1. Mo (space group Im-3m), N trapped at a vacancy, N next to 5 Mo, including the vacancy's formation, N taken from NH3 with release of H2: r2SCAN+rVV10 on rescaled r2SCAN geometries (remark: not checked against measurements) dissolution energy neglecting zero-point vibrations 2.64 eV, ΔE_sol (with r2SCAN ZPE correction) 2.22 eV
2. amorphous InGaZnO4 (cooled at 270 K/ps), Ga atom (bonded to 4 O; 3.55 Å from the defect) at an O vacancy (charge 0; the missing O was bonded to 2 In and 2 Zn; nearest metals Zn at 1.5 Å, Zn at 1.9 Å, In at 1.9 Å, In at 2.4 Å and Ga at 3.5 Å): LAK on r2SCAN geometries (remark: such values missed their lab check; a learned potential made the glass) ⁷¹Ga quadrupole coupling constant (C_Q) 9.0 MHz
3. a-In–Ga–Zn–O with cation ratio In:Ga:Zn = 1:3:6, Zn atom (bonded to 5 O; 3.68 Å from the defect) at an O vacancy holding one H (charge -1; as H on metal; the missing O was bonded to 1 In, 1 Ga and 2 Zn; nearest metals Ga at 1.9 Å, Zn at 2.0 Å, Zn at 2.3 Å, In at 2.9 Å and Zn at 3.5 Å): DFT-r2SCAN (remark: not checked against measurements; a learned potential made the glass; it may ionize in a larger cell; metals trap two of the electrons, and in HSE06 such forms are almost never as stable as charge +1; without the cell's charged background, about 0.2 eV higher per unit of positive charge; with the core hole its sign may differ) Zn 1s BE shift (initial state only) vs. mean Zn BE of the defect-free film -0.01 eV, initial-state zinc 1s core-electron binding energy minus that of the same atom without the defect 0.08 eV
4. Si2ON2 (space group Cmc21), Sb on Si's site: DD-RSH-CAM (remark: this method missed its lab check) maximum stable charge state 1 e
5. the gas-phase dissociative electron attachment e⁻ + CH2C≡CH → C2H⁻ + CH2, parent molecule: propargyl radical: PBE0-D3(BJ)//ωB97X-D3(BJ) (remark: not checked against measurements) thermochemical onset at 0 K 3.52 eV
6. amorphous HfO₂ with 6.7×10¹⁴ OH/cm², 1,2-ethanedithiol adsorbed, 1.19 nm² cell: r2SCAN+rVV10 (remark: one patch of a glass that a learned potential made) adsorption-induced change in cell dipole moment, positive with the positive end outward -0.06 e Å, ZPE correction to the adsorption energy 0.05 eV, ΔS_ads (harmonic, 250 °C, 1 bar) -175 J/(mol K)
7. amorphous SiO2 with 4.1 OH per nm², reaction C2H3O2* + H2O → AcOH + OH* at a full inhibitor layer of acetic acid (bound by AcOH + OH* → C2H3O2* + H2O; 3.4 per nm²), 1.45 nm² cell: r2SCAN+rVV10 (remark: this method missed its lab check on layers' densities and losses; one patch of a glass that a learned potential made; the slab has a lower form) ΔEr for forming the adsorbed products from the non-interacting reactants -0.51 eV, net reaction energy with reactants and products at infinite separation 0.10 eV, energy cost of desorbing the volatile by-product 0.61 eV
8. clean (0001) surface of ruthenium, reaction [CH3O3S]* + Hf(NMe2)4 → NMe2* + [CH3O3S]Hf(NMe2)3* (Hf(NMe2)4 = tetrakis(dimethylamido)hafnium) at a full inhibitor layer of methanesulfonic acid (bound by MeSO3H → CH3SO3* + ½ H2; 5.7 per nm²), less one molecule per cell,, 1.57 nm² cell: r2SCAN+rVV10 Hf–O distance between the reacting atoms in the transition state 2.29 Å, Hf–N distance between the reacting atoms in the transition state 2.83 Å, N–Ru distance between the reacting atoms in the transition state 2.61 Å
9. P–Cr pair (neutral atoms, isolated), lowest electronic state found, relative to the separate atoms: scalar-relativistic MP2 (remark: not checked against measurements) interatomic potential energy U(r) at r = 0.2 Å 6983.8 eV, interatomic potential energy U(r) at r = 0.25 Å 4474.0 eV, interatomic potential energy U(r) at r = 0.3 Å 2964.8 eV, interatomic potential energy U(r) at r = 0.35 Å 2008.8 eV, interatomic potential energy U(r) at r = 0.4 Å 1409.9 eV, interatomic potential energy U(r) at r = 0.45 Å 1023.1 eV
10. adsorbed TaF₅ on ε-TaN(101̄1) (N termination): detailed balance with unit sticking on optB88-vdW//rev-vdW-DF2 (remark: the same calculation in rev-vdW-DF2 missed its lab check on binding energies; some starts fell apart, so it may be short-lived) log10 of the desorption rate constant in s⁻¹ at 200 °C -18.2, log10 of the desorption rate constant in s⁻¹ at 300 °C -11.9, log10 of the desorption rate constant in s⁻¹ at 400 °C -7.5
11. a free-standing (001) film of 6 cation layers cut from polar orthorhombic (Pca21) ZrO2, polar axis c, with 1 × (O replaced by 2 F) on each face per 27 Å² cell, faces named by its polarization as cut: r2SCAN+rVV10 (remark: not checked against measurements; the film left that phase as it relaxed, and what it became depends on the search) excess energy normalised to surface area, averaged over both sides, taking the crystal and free HF and H₂O at 0 K as zero -0.017 J/m², E_rel w.r.t. bulk monoclinic P21/c, HF(g) and H₂O(g) at 0 K 30.0 meV per cation, vacuum level of the positively polarized surface relative to the negatively polarized surface 0.00 eV
12. Y₆Pt₁₃Al₄ (space group Im3̄m), r2SCAN structure: r2SCAN + Boltzmann transport with a constant relaxation time (remark: this method missed its lab check on Hall coefficients for a constant mean free path) low-field ordinary Hall constant at 295 K (positive if hole-like) 1.42 ×10⁻¹⁰ m³/C
13. bare NiSi(010), in the setting Pnma, whose b is the shortest axis, Cl atom (bonded to Si, and to Ni of the surface) of intact adsorbed Si2Cl6, coverage 0.89 per nm²: r2SCAN ΔSCF on r2SCAN+rVV10 geometries (remark: not checked against measurements; the thin slab distorts; the surface is metastable, as it has a lower form; at best metastable, as a reacted form is lower) Cl 2p3/2 binding energy shift relative to Cl bonded to Si in gas-phase Si₂Cl₆ (work function of the adsorbate-free surface added) -1.26 eV, Cl 2p3/2 CLS in the initial-state approximation, relative to Cl bonded to Si in gas-phase Si₂Cl₆, after addition of the adsorbate-free slab's work function 0.92 eV, final-state contribution to the Cl 2p3/2 core-level shift relative to Cl bonded to Si in gas-phase Si₂Cl₆, with the work function of the adsorbate-free surface added -2.18 eV
14. clean Si(001)-2×1 with rebonded SB steps, reaction SiH2Cl2(g) → SiHCl2* + H* (dissociative adsorption) at the two atoms of the upper terrace's last dimer (bare Si and bare Si), 4.73 nm² cell: rev-vdW-DF2//r2SCAN+rVV10 (remark: r2SCAN+rVV10 missed its lab check on barriers; the steps were kept buckled, though a level form with spins is lower in some methods) activation energy from the adsorbed state 0.41 eV, apparent activation energy (TS relative to the separated reactants) -0.09 eV, ΔE‡_rev 1.94 eV, energetic span of the reaction path (largest rise from any state to a later one) 0.41 eV
15. a 5-layer stack of WS2 in AbA BcB CaC AcA CbC stacking, sites lettered from the bottom, anions in capitals: r2SCAN+rVV10 (remark: not checked against measurements) site-averaged electrostatic potential difference φ_2 − φ_1 (layers indexed bottom to top) -46.6 mV, interlayer electron transfer from layer 1 up to layer 2 1.64 ×10¹² cm⁻², site-averaged electrostatic potential difference φ_3 − φ_2 (layers indexed bottom to top) -55.0 mV, interlayer electron transfer from layer 2 up to layer 3 1.70 ×10¹² cm⁻², site-averaged electrostatic potential difference φ_4 − φ_3 (layers indexed bottom to top) -0.7 mV, interlayer electron transfer from layer 3 up to layer 4 -0.05 ×10¹² cm⁻²
16. gas-phase reaction [B(iBu)3]2 → 2 B(iBu)3: ωB97M(2)//PBE0-D3(BJ) (remark: not checked against measurements; the dimer is a loose pair) ΔH_diss at 298 K 26.5 kJ/mol
17. gaseous MnBr(CO)3⁻, doublet, anion of: bromotricarbonylmanganese: r2SCAN-D4//ωB97X-D3(BJ) electronic energy of the S = 3/2 state relative to the S = 1/2 state 0.60 eV
18. bcc Mo(110) / L12 Al3Zr(111) junction, listed from the bottom up, matched at 12:3 surface cells, strained by up to 2.9%, close-packed rows parallel: DFT-r2SCAN (remark: an idealized interface) interlayer spacing between the lower Mo and the upper Al₃Zr 2.30 Å, shortest interfacial Mo–Al bond length, lower Mo to upper Al₃Zr 2.65 Å, shortest interfacial Mo–Zr bond length, lower Mo to upper Al₃Zr 2.86 Å
19. gaseous SnMe2, name: dimethyltin: binary-encounter-Bethe (BEB) theory on Hartree-Fock orbitals with an ωB97M-V threshold (remark: not checked against measurements) maximum total electron ionization cross section σ_max 10.8 Å², electron energy E_max at peak ionization cross section 60 eV
20. surface reaction CH₃NC(ads) → CH₃(ads) + CN(ads) on Mo/N-terminated β-Mo₂N(001): RPBE//rev-vdW-DF2 (remark: not checked against measurements) energy of reaction with all species adsorbed separately -0.08 eV
21. Cu2As (space group P4/nmm): DFT-r2SCAN unit-cell parameter a 3.780 Å, unit-cell parameter c 5.866 Å; vs observed: a = 3.788, c = 5.942 Å
22. CHNH₂* → CHNH* + H* on the Si-terminated C54-TiSi₂(111) surface: optB88-vdW//rev-vdW-DF2 (remark: the same calculation in rev-vdW-DF2 missed its lab check) activation energy (Ea) relative to the adsorbed reactant state 1.04 eV
23. Kr–Pb pair (neutral atoms, isolated), lowest electronic state found, the interaction energy over the bare nuclei's repulsion: scalar-relativistic r2SCAN (remark: not checked against measurements; lacks spin-orbit coupling, which matters here) ratio of the interatomic potential to the unscreened nuclear Coulomb repulsion at 1.1 Å 0.00458, ratio of the interatomic potential to the unscreened nuclear Coulomb repulsion at 1.2 Å 0.00335, ratio of the interatomic potential to the unscreened nuclear Coulomb repulsion at 1.3 Å 0.00248, ratio of the interatomic potential to the unscreened nuclear Coulomb repulsion at 1.4 Å 0.00185, ratio of the interatomic potential to the unscreened nuclear Coulomb repulsion at 1.5 Å 0.00138, ratio of the interatomic potential to the unscreened nuclear Coulomb repulsion at 1.6 Å 0.00103
24. Fe in place of Ti paired with a vacancy of O at the 180° domain wall on (100) in tetragonal BaTiO3, with a and b clamped to SrTiO3, charge +1, defect at (0.5, 0.5, 0.5) and (0.5, 0.5, 0) of the non-polar parent's cell, one defect per 65 Å² of wall: r2SCAN+rVV10 (remark: not checked against measurements; the defect partly reverses its neighbours; uncorrected for its images' field, which can attract the wall) trapping energy of the defect at the domain wall, positive if attractive 0.023 eV, unsigned energy difference of the defect between the two domains 0.027 eV
25. Na interstitial in hydrogenated amorphous silicon carbonitride (a-SiCN:H, 39 at.% H), charge 0, mean over cells: DFT-r2SCAN (remark: the glass is a bond-switching model; charge or spin leaves the guest in some cells) Bader charge of Na at the start of migration 0.76 e, total spin moment at the initial state (IS) of the hop 1 Bohr magnetons, dNN(Na) in the initial state of migration 2.42 Å, glass strain energy at the initial minimum of the migration path 1.56 eV
26. single Ru adatom on W(110) with Sb in a quarter of its top layer: r2SCAN+rVV10 (remark: the adatom is metastable, as it's lower once it enters or rearranges the surface; the adatom is partly embedded, or the surface buckles under it; the added element's arrangement is assumed) energy change when the adatom swaps with a surface atom -1.917 eV
27. β-Si₃N₄(0001) with surface densities of 6.0 nm⁻² for NH₂ and 6.0 nm⁻² for NH, band of the N-H stretch of weakly hydrogen-bonded NH bonded to Hf and Si (one mode per cell) at the reacting site after the step N-H* + Hf(NEtMe)4 → N-Hf(NEtMe)3* + HNEtMe, 1.5 nm² cell: rev-vdW-DF2 (remark: such values missed their lab check in r2SCAN+rVV10; the product may have lower forms) harmonic wavenumber 3402 1/cm
28. the reaction IrCl(CO)* → IrCl* + CO* on Ir(111): r2SCAN+rVV10//rev-vdW-DF2 (remark: the same calculation in rev-vdW-DF2 missed its lab check) activation energy (Ea) relative to the adsorbed reactant state 0.46 eV
29. WSi2 (space group I4/mmm), Ti on W's site: DFT-r2SCAN Ti Bader charge 1.16 e, μ(Ti) 0.0 Bohr magnetons, defect relaxation volume 0.9 Å3, minimum Ti-Si distance 2.58 Å, minimum Ti-W distance 3.23 Å
30. gas-phase dissociative electron attachment e⁻ + SiMeI3 → SiMeI2⁻ + I: ωB97M-V//ωB97X-D3(BJ) (remark: not checked against measurements) thermochemical onset at 0 K 0.33 eV
31. initially clean α-MoO₃(010) surface with 10.8 O atoms per nm² each replaced by 2 F, 1.29 nm² cell: r2SCAN+rVV10 (remark: a rebuilt layer, which a real surface needn't reach; the slab may be too thin) number of cleaved back bonds in the supercell 2
32. reaction Ni(tmeda)Cl2* + SiH3* → Ni(tmeda)Cl* + SiH3Cl* on Si-terminated NiSi2(111), tmeda: tetramethylethylenediamine: harmonic transition-state theory on optB88-vdW//rev-vdW-DF2 (remark: the same calculation in rev-vdW-DF2 missed its lab check on barriers; the path may rise further; only an estimate, as no saddle converged; further bonds break past the saddle) log10 of the forward rate constant in s⁻¹ at 200 °C, per site at unit coverages 1.4, log10 of the forward rate constant in s⁻¹ at 300 °C, per site at unit coverages 3.2, log10 of the forward rate constant in s⁻¹ at 400 °C, per site at unit coverages 4.4, log10 kb (s⁻¹ per site, unit coverages) at 300 °C -3.7